Simulation summary

Calculations on MgB₄ (Pnma) with SCAN yield a calculated least direct gap of 0.86 eV.
With optB86b-vdW, we obtain for chalcopyrite AgInS₂ an energy of formation of -0.4 eV per atom.
With PBE0, we obtain for beta-Ga₂O₃ (C2/m) an elastic constant C33 of 360 GPa, an elastic constant C44 of 51.7 GPa and an elastic constant C66 of 99.7 GPa.
In the lab, K2Zn(CN)4 (Fd-3m) shows a formation enthalpy of -100 kJ/mol (298 K). Calculations on spinel-type K₂Zn(CN)₄ with r²SCAN yield an energy of formation of -0.2 eV per atom.
With PBEsol, we obtain for HoPO₄ (I4₁/amd) (remark: the highest polar mode's) a TO phonon at Γ of 1040 cm⁻¹.
Experimentally, Li2ZrO3 (C2/c) has a smallest direct gap of 5.5 eV (powder, UV-vis diffuse reflectance). Calculations on monoclinic Li₂ZrO₃ (C2/c) with optB86b-vdW yield a calculated least direct gap of 3.93 eV.
When SrBi2O6 (P-31m) is measured, the optical gap is 2.0 eV (diffuse reflectance). With PBE+D3, we obtain for SrBi₂O₆ (P3̄1m) a calculated band gap of 1.2 eV.
Experiment gives PbF2 (Fm-3m) a band gap of 5.84 eV (298 K, reflectance). Calculations on PbF₂ (Fm3̄m) with HSE06, corrected for spin-orbit coupling yield a calculated least direct gap of 5.48 eV.
With HSEsol, we obtain for ZrCl₃ (P6₃/mcm) a calculated band gap of 1.1 eV.
In the lab, Co2FeGa (Fm-3m) shows a volume of 11.80 Å³/atom (diffraction). Calculations on Co₂FeGa (Fm3̄m) with revTPSS yield a volume of 11 Å³ per atom.
Measurements on YNiGe3 (Cmmm) find a Debye temperature of 236 K (from the heat capacity, on a single crystal). Calculations on YNiGe₃ (Cmmm) with revPBE yield a longitudinal speed of sound of 5.03 km/s, a transverse speed of sound of 2.93 km/s and a Debye temperature of 363 K.
Measurements on TmAu3 (Pmmn) find a = 5.068, b = 6.03, c = 4.93 Å (diffraction, on the paper's own axes). With revPBE, we obtain for TmAu3 (Pmmn) a lattice constant a of 5.038 Å, a lattice constant b of 6.185 Å and a lattice constant c of 5.163 Å.
When Bi2ZnB2O7 (Pba2) is measured, the volume is 12.13 Å³/atom (293 K, diffraction). With optB86b-vdW, we obtain for Bi2ZnB2O7 (Pba2) a volume of 12 Å³ per atom.
Calculations on L12 FeNi₃ (Pm3̄m) with r²SCANh yield a bulk modulus of 196 GPa.
Experimentally, PtSn (P63/mmc) has a volume of 19.91 Å³/atom (diffraction). Calculations on NiAs-type PtSn with r²SCANh yield a volume of 20 Å³ per atom.
Calculations on L12 PdAu3 (Pm-3m) with r²SCAN+D4 yield a volume of 17 Å³ per atom.
As measured, K (Im-3m) has a volume of 71.77 Å³/atom (66 K, diffraction). Calculations on K (Im3̄m) with rev-vdW-DF2 yield a volume of 70 Å³ per atom.
With HSE06+D3, we obtain for ScCl₃ (R3̄) a calculated least direct gap of 5.38 eV.
As measured, ZnAs2 (P21/c) has a band gap of 0.92 eV. Calculations on monoclinic ZnAs₂ (based on the r2SCAN crystal structure) with CAM-B3LYP yield a calculated least direct gap of 3.29 eV.
With HSE06, we obtain for perovskite NaMnF₃ a calculated least direct gap of 5.02 eV.
When Pb7O4(BO3)Br3 (C2/c) is measured, the volume is 21.17 Å³/atom (293 K, diffraction). With SCAN, we obtain for Pb₇O₄(BO₃)Br₃ (C2/c) a volume of 22 Å³ per atom.
Experimentally, BaMn2As2 (I4/mmm) has a Debye temperature of 246 K (tetragonal ThCr2Si2-type, calorimetric, low-temperature heat capacity). With r²SCAN+D4, we obtain for BaMn2As2 (I4/mmm) a longitudinal speed of sound of 4.03 km/s, a transverse speed of sound of 2.33 km/s and a Debye temperature of 269 K.
As measured, MgF2 (P42/mnm) has a refractive index of 1.34 (polycrystal, at 5000 nm, pressed) and a size of the birefringence of 0.012 (single crystal, at 589.3 nm). With r²SCAN, we obtain for sellaite (MgF₂) (r2SCAN-D4 optimized structure) (remark: of the electrons alone, at long wavelengths) a refractive index of 1.40 and a birefringence of 0.0125.
Experiment gives Sc5Ga3 (P63/mcm) a formation enthalpy of -475.2 kJ/mol (powder, 298 K, direct synthesis calorimetry). With BEEF-vdW, with its ensemble's spread, we obtain for Sc₅Ga₃ (P6₃/mcm) an energy of formation of -0.5 eV per atom.